DFT results

MgVO3 [Cmcm], Nb_V defect, substitution level 1/8 by GGA-PBEsol => substitution energy 0.3 eV
ordered In2SSe1.5Te0.5, nanosheet by HSE => lattice parameter a 3.946 angstrom, lattice constant b 6.988 angstrom, thickness d from the bottommost to the topmost atom 6.853 angstrom
In2GaPSb2 [P3m1], neutral Ga_P defect, vs. pure elements, 24 atoms/cell by mBEEF (remark: doubtful: it includes the strain energy of another functional's geometry) => E_form 1.5 eV
silver(311) slab, 12.2 Å thin film by SCC-DFTB (tight binding) => theoretical Eg 0.0 eV; vs experimental value: bulk Ag (Fm-3m): band gap = 0 eV (a metal, no gap)